Computed values

CdZn$_{3}$O$_{4}$ (P-4m2, no. 115); rSCAN; calculated direct band gap 0.657 eV [measured: CdZn3O4 (alloy, P63mc): band gap = 2.46 eV (film, near-band-edge luminescence)]
carbon ditelluride (CTe$_{2}$) (Pbcn, no. 60); GW (G0W0 from HSE06); calculated direct band gap 2.491 eV
P$_{4}$SeO$_{7}$ (P-1, no. 2); rev-vdW-DF2; calculated direct band gap 3.343 eV
La2AlInO6 (R-3); GW (G0W0 from PBE); calculated direct band gap 6.095 eV; 50th-percentile optical transition energy 10.17 eV
GaAl4N5 (I-4), +2% uniaxial strain along [110]; MGGAC; calculated direct band gap 4.520 eV
C$_{12}$H$_{8}$O$_{2}$S (C2/c, no. 15); B3PW91; calculated direct band gap 4.246 eV
Sr$_{2}$CaMgCl$_{8}$ (Cmmm, no. 65), +2% biaxial strain in the (100) plane, other dimensions held; HSE; calculated direct band gap 6.093 eV; strain energy 4.904 meV atom⁻¹; average in-plane stress (tensile positive) 1.429 GPa
calcite-type FeBO3 (R-3c), -1% uniaxial strain along [0001]; DFT-LDA; calculated direct band gap 0.783 eV
MoSeTe (P-3m1, no. 164); HSE06+D3(BJ); calculated direct band gap 0.795 eV
Ti$_{2}$Sn$_{3}$S$_{2}$Se$_{8}$ (P3m1, no. 156); r2SCAN-L; calculated direct band gap 0.259 eV
Li2TiCl6 (P-31m), on the lattice of Li2TiBr6; rev-vdW-DF2; calculated direct band gap 2.124 eV
Cd3MgS2Se2 (Cmmm), +0.5% uniaxial strain along [010]; HSE; calculated direct band gap 0.558 eV